DFT-r2SCAN predicts that magnesium oxide (P4_2/mnm) has a calculated lowest direct bandgap of 4.181 eV. In the lab, MgO (Fm-3m) shows a band gap of 7.6 eV.
CAM-B3LYP predicts that GePb2Te3 (P-3m1) (P = 6 GPa) has a calculated lowest direct bandgap of 3.014 eV.
HISS+SOC predicts that MgAsO3 (R-3) has a calculated lowest direct bandgap of 4.128 eV.
DFT-r2SCAN predicts that Ca3SSe2 (P-3m1) (P = 1 GPa) has a calculated lowest direct bandgap of 3.362 eV.
DD-RSH-CAM+SOC predicts that FeC4O4 (Ibam) has a calculated lowest direct bandgap of 5.190 eV.
MGGAC predicts that CdSnSiO5 (C2/c) has a calculated lowest direct bandgap of 3.586 eV.
r2SCAN+rVV10 gives Ca2Pb3O8 (C2/m) a calculated lowest direct bandgap of 1.844 eV.
PBE0+SOC predicts that zircon lutetium orthovanadate (P = 6 GPa) has a calculated lowest direct bandgap of 5.292 eV. In experiments on LuVO4 (I41/amd) at ambient pressure, the band gap is 3.8 eV (single crystal).
DFT (LDA) predicts that Cs3RbBr4 (Cmmm) (uniaxial [001] strain of +2%) has a calculated lowest direct bandgap of 3.868 eV.
DFT-r2SCAN predicts that Ca2AlBiO6 (I4/m) has a calculated lowest direct bandgap of 1.911 eV.
OFR2 gives CaCu2Se2 (P-3m1) a calculated lowest direct bandgap of 0.930 eV.
DFT-HSE06 gives Ga3Al2N4As (Cm) (remark: doubtful) a calculated lowest direct bandgap of 0.543 eV.
DFT-HSE06 gives Rb2CaMgSb2 (P-4m2) a calculated lowest direct bandgap of 1.816 eV.
LAK predicts that Ga2Al3N5 (I4/mmm) (P = 4 GPa) has a calculated lowest direct bandgap of 3.957 eV. Experimentally, Ga2Al3N5 (alloy, P63mc) has a band gap of 5.0 eV (film, 10 K, band-edge photoluminescence peak).
GW (G0W0@r2SCAN) gives BaSr5Si2O10 (Fmm2) (-3.6% biaxial strain in the (001) plane, other dimensions held) a calculated lowest direct bandgap of 5.869 eV.
r2SCAN0+SOC predicts that Ga5PAsSb3 (R3m) ((10-10) biaxial strain, ε = -0.8%) has a calculated lowest direct bandgap of 0.699 eV, a strain energy per atom of 1.597 meV/atom and a half-trace of the in-plane stress tensor (compression negative) of -1.250 GPa.
LAK gives HfSi3CGe3 (Pmm2) a calculated lowest direct bandgap of 0.258 eV.
DFT-HSE06 gives CuAlSnSe4 (I-4) a calculated lowest direct bandgap of 1.776 eV.
r2SCAN0 gives palladium selenite (P2_1/m) ((001) biaxial strain, ε = -0.8%) a calculated lowest direct bandgap of 4.205 eV.
HISS predicts that In2GaPAs2 (I-4m2) has a calculated lowest direct bandgap of 1.189 eV.
HSE06+D3(BJ) predicts that LuOI (P4/nmm) (on the lattice of LaOI) has a calculated lowest direct bandgap of 4.099 eV.
RS-DDH gives RbAu (Fm-3m) (on the lattice of CsAu) a calculated lowest direct bandgap of 3.752 eV.
PBE0 predicts that KNa2LaI6 (R3) ((0001) biaxial strain, ε = +0.5%) has a calculated lowest direct bandgap of 5.346 eV.
DFT-HSE06 gives Cu3AgCl4 (I-42m) ((001) biaxial strain, ε = +1.6%) a calculated lowest direct bandgap of 2.158 eV, a strain energy per atom of 0.864 meV/atom and a half-trace of the in-plane stress tensor (compression negative) of 0.393 GPa.
DFT-r2SCAN gives BaZrS3 (Cmmm) a calculated lowest direct bandgap of 0.987 eV. As measured, BaZrS3 (perovskite, Pnma) has a band gap of 1.73 eV (direct, UV-Vis and photoluminescence).
DD-r2SCANH gives BaMgSbF (P4/nmm) a calculated lowest direct bandgap of 2.164 eV.
GLLB-SC predicts that CaSrNF (R3m) has a calculated lowest direct bandgap of 4.296 eV.
WC predicts that InAl3P4 (I-42m) has a calculated lowest direct bandgap of 1.600 eV.
DSH gives Ga2AlP3 (I-4m2) a calculated lowest direct bandgap of 2.641 eV.
mTASK gives LaPbSbO6 (P312) (on the lattice of LaSnSbO6) a calculated lowest direct bandgap of 3.993 eV.
SCAN+rVV10 predicts that InGa2AlAs4 (Pmm2) has a calculated lowest direct bandgap of 0.685 eV.
DFT-r2SCAN gives Sr2LaTaO6 (R-3) a calculated lowest direct bandgap of 4.475 eV.